We ran rev-vdW-DF2 on a sheet of CoNiI4 [C2/m] (2 layers) and found that its mean nearest-neighbour distance is 2.657 angstrom, its distance between the outermost atomic planes is 9.410 angstrom and its mean interlayer spacing ⟨d⟩ is 6.437 angstrom.
When Pb$_{2}$Sn$_{2}$S$_{3}$Se$_{3}$ [#12] is calculated with PBE+D3(BJ), the volume per atom is 24.9 Å^3/atom.
We ran rev-vdW-DF2 on Cr incorporated on the Pt sublattice in SnPtS$_{4}$ [#156] (1/4 substitution) and found that its substitutional energy is 0.10 eV.
We ran PBEsol on the (010) surface of Sc3Al2N5 [Immm] (8.9 Å film) and found that its ionization energy is 3.96 eV.
When LaYAl$_{2}$O$_{6}$ [#155] is calculated with LDA, the calculated largest eigenvalue gap in the neighborhood of the Fermi level is 4.489 eV and the calculated occupied-unoccupied gap is 4.489 eV.
When W$_{3}$MoS$_{4}$Se$_{4}$ [#6] is calculated with r2SCAN+D3(BJ), the unit-cell edge length a is 5.599 angstrom, the lattice parameter b is 3.232 angstrom and the c is 12.75 angstrom.
We ran r2SCAN on FeCo$_{2}$Ni$_{2}$ [#12] and found that its net magnetic moment μ is 1.56 μ_B/atom.
When a sheet of CdGeI6 [P312] (3 layers) is calculated with r2SCAN+D3(BJ), the electron affinity χ is 6.05 eV.
When a (11$\bar{2}$0) slab of TlBiSeTe [#160] (film thickness 4.4 Å) is calculated with PBEsol, the mean nearest-neighbour distance is 2.817 angstrom, the separation of the film's two opposite outermost atomic planes is 2.392 angstrom and the shortest interatomic distance is 2.664 angstrom.
When Bi4SSe3Te2 [C2/m] is calculated with rSCAN (remark: doubtful: it includes the strain energy of another functional's geometry), the formation energy is -0.37 eV atom⁻¹.
We ran PBEsol on a neutral Ge vacancy (site 2 of 2) in Ge$_{3}$SiO$_{8}$ [#5] (24-atom simulation cell) and found that its net spin magnetic moment per cell is 4 μ_B and its maximum site-projected spin moment is 0.789 μ_B.
When a (110) slab of TiWGe$_{2}$Si$_{2}$ [#22] (film thickness 8.2 Å) is calculated with PBEsol, the work function Φ is 4.30 eV.
We ran PBE on the (10-10) surface of SiSn [P63mc] (3.7 Å film, hydrogen-capped) and found that its electron affinity χ is 3.47 eV.
In experiments on Ta2PdS6 (C2/m), the volume is 19.25 Å³/atom (diffraction). When Ta2PdS6 [C2/m] is calculated with PBE+D3(BJ), the volume per atom is 18.7 Å^3/atom.
When Ga substituting for Si (4-fold site) in ZrCuSi2 [P4/nmm] (1 in 16) is calculated with PBEsol, the unit-cell edge length a is 3.687 angstrom, the c is 8.947 angstrom, the doped-site bond distance d$_{avg}$, averaged over the 4 nearest neighbours is 2.464 angstrom and the atomic volume change ΔΩ/Ω$_{0}$ is 0.486 %.
When a neutral Ga vacancy (site 4 of 5) in Ga5Al3As8 [P3m1] (48-atom cell) is calculated with PBEsol (remark: doubtful), the calculated largest eigenvalue gap in the neighborhood of the Fermi level is 0.238 eV.